| formula | symmetry | case | method | calculated band gap E_g [eV] | lab value |
|---|---|---|---|---|---|
| BiTeI (bismuth tellurium iodide) | P3m1 | freestanding sheet, 2 layers | DFT-LDA | 1.11 | bulk BiTeI (P3m1): optical gap = 0.45 eV (295 K, indirect edge, includes energy of participating phonon, absorption edge) |
| In₃Al₃P₃Sb₂As | Pmm2 | - | PBE+D3(BJ) | 0.00 | - |
| Sc₂S₂Se | I4̄m2 | - | PBE0 | 1.97 | - |
| rutile tin(IV) oxide(1 0 0) slab | - | 12.0 Å film | DFT (PBE) | 1.38 | bulk SnO2 (rutile, P42/mnm): band gap = 3.7 eV (0 K) |
| CoNiCu intermetallic | C2/m | - | DFT-LDA | 0.00 | - |
| Bi₂Se₂Te | - | freestanding sheet | SCAN | 1.22 | - |
| AlN | F-43m | (110) surface, 6.2 Å film | DFT (PBE) | 2.58 | bulk AlN (zincblende, F-43m): band gap = 5.34 eV |
| chalcopyrite AGS(1 1 0) slab | I4̄2d | 18.0 Å film | DFT (PBEsol) | 1.35 | bulk AgGaS2 (chalcopyrite, I-42d): band gap = 2.55 eV |
| potassium scandium oxide (KScO₂) | R3̄m | (112̄0) surface, 9.6 Å film | HSE06 hybrid DFT | 3.69 | - |
| InGaZnO₄ (indium gallium zinc oxide) | R3m | (112̄0) surface, 6.6 Å film | HSE06 hybrid DFT | 3.29 | bulk InGaZnO4 (R-3m): band gap = 3.27 eV (powder, optical gap) |
| ScIn₃Si₄O₁₄ | C2 | - | HSEsol | 4.96 | - |
| ScBiSb₂Te₆ | Pm | - | PBE+D3(BJ) | 0.49 | - |